First-principles data

[Stillinger-Weber (force field)] Hg5S3Se2 (space group R3m): bulk modulus K = 61 GPa
[PBE] face-centered cubic ruthenium: bulk modulus K = 311 GPa; vs experiment: Ru (P63/mmc): bulk modulus 321 GPa
[PBE] tungsten disilicide (space group P6₄22), lattice fixed to that of TaSi₂: bulk modulus K = 152 GPa; vs experiment: unstrained WSi2 (I4/mmm): bulk modulus 222 GPa
[r2SCAN] InLi₃ (space group Fm-3m): bulk modulus K = 25 GPa
[MACE-MPA-0 (machine-learned potential)] Sc2BiAlO6 (space group R3): bulk modulus K = 144 GPa
[PET-OMat-S (machine-learned potential)] ZrNiGeSi (space group Pmn21): bulk modulus K = 101 GPa
[r2SCAN+rVV10] Ba2LaNbO6 (space group C2/m): bulk modulus K = 133 GPa
[EAM (force field)] TiFe (space group Pm-3m): bulk modulus K = 141 GPa
[SevenNet-l3i5 (machine-learned potential)] MgZn4S5 (space group R3m): bulk modulus K = 67 GPa
[PBE+D3(BJ)] ZrSnS4 (space group P-3m1): bulk modulus K = 37 GPa
[PET-OMat-S (machine-learned potential)] Sn4S5Se3 (space group Cm): bulk modulus K = 34 GPa
[vdW-DF-cx+U] cubic hafnia: bulk modulus K = 269 GPa; vs experiment: HfO2 (PbCl2 type, Pnma): bulk modulus 340 GPa
[PBE] LiInO (space group P4/mmm): bulk modulus K = 67 GPa
[PBE] ordered CdS₀.₅Se₀.₅ (space group P3m1): bulk modulus K = 49 GPa
[PET-MAD-S 1.6 (machine-learned potential)] zinc-blende ZnSe (space group F-43m): bulk modulus K = 61 GPa; vs experiment: bulk modulus 64 GPa
[PBEsol] Th2Sn (space group I4/mcm): bulk modulus K = 80 GPa